Calculations on ZnIn2O4 (Pnma) with r2SCAN yield a volume per atom of 13 Å^3/atom.
With r2SCAN, we obtain for ThMn12 (I-4m2) a volume per atom of 16 Å^3/atom. Experiment gives ThMn12 (I4/mmm) a volume of 14.54 Å³/atom (diffraction).
Calculations on tetragonal Cu3Mn (I4/mmm) with r2SCAN yield a volume per atom of 12 Å^3/atom.
Calculations on tetragonal MgPt6Ti (P4/mmm) with r2SCAN yield a volume per atom of 15 Å^3/atom.
Calculations on orthorhombic AlCo2Sc2 (Cmmm) with r2SCAN yield a volume per atom of 17 Å^3/atom.
With r2SCAN, we obtain for rhombohedral AcBe2CsF8 (R-3) a volume per atom of 17 Å^3/atom.
Calculations on trigonal CF2Ho2 (P-3m1) with r2SCAN yield a volume per atom of 14 Å^3/atom.
Calculations on Y4U2O11 (C2) with r²SCAN+U yield a volume per atom of 14 Å^3/atom.
Calculations on monoclinic AsCNa3NiO7 (P2_1/m) with r²SCAN+U yield a volume per atom of 12 Å^3/atom.
With r2SCAN, we obtain for orthorhombic MnNi2P (Pnma) a volume per atom of 12 Å^3/atom.
Calculations on hexagonal GaPt2Y (P6_3/mmc) with r2SCAN yield a volume per atom of 19 Å^3/atom.
Calculations on Hf3Co2RhGa3 (P-62m) with r2SCAN yield a volume per atom of 16 Å^3/atom.